DFT results

Calculations on chalcopyrite Ga2AsP in I-42d with HSE yield a calculated band-gap energy of 2.0 eV. Experimentally, Ga2AsP (alloy, F-43m) has a band gap of 2.0 eV (300 K).

With r²SCAN, we obtain for ordered ZnSe0.75S0.25 in R3m, No. 160 a bulk modulus of 68 GPa.

With r2SCAN+D4, we obtain for ZrAs3 in P21/m, No. 11 a V/N of 20 Å3/atom.

Calculations on Li4Ho3ScTe8 in R-3m, No. 166 with HSE (remark: 4f levels left out) yield a calculated minimum vertical gap between the valence and conduction bands of 1.37 eV and a calculated SOC-corrected band gap of 1.08 eV.

Calculations on the (100) facet of stetindite (CeSiO4) with r²SCAN yield a surface energy σ of 0.8 J/m2.

Calculations on the (0001) facet of Ga5AlO9 in P-3, No. 147 with r2SCAN+rVV10 yield a surface energy σ of 1.4 J/m2.

Calculations on Ca2La2MgC9 in Pn-3m, No. 224 with r²SCAN yield a bulk modulus of 103 GPa.

Calculations on BaSrO2 in R-3m with HSE yield a calculated minimum vertical gap between the valence and conduction bands of 4.00 eV.

Calculations on Mo8TcS15 in P3m1, No. 156 with r2SCAN+rVV10 yield a ΔHf of -0.8 eV atom⁻¹.

Calculations on the (102) facet of BiCuBr4 in P4122, No. 91 (slab: large) with the study of adsorption in HSE06+D4 (starting from r2SCAN's structures) yield a CO adsorption energy (HSE06+D4) of -0.85 eV.

Calculations on the (101) facet of CsCdIn2As3 in P42/mmc, No. 131 with r²SCAN yield a surface energy σ of 0.4 J/m2.

With RPA, on RPBE's structures, we obtain for the (001) facet of Na2Nb4O5Cl2 in I4/mmm, No. 139 (sites: 1) a CO adsorption energy E_ads calculated within the random-phase approximation (RPA) of -0.17 eV.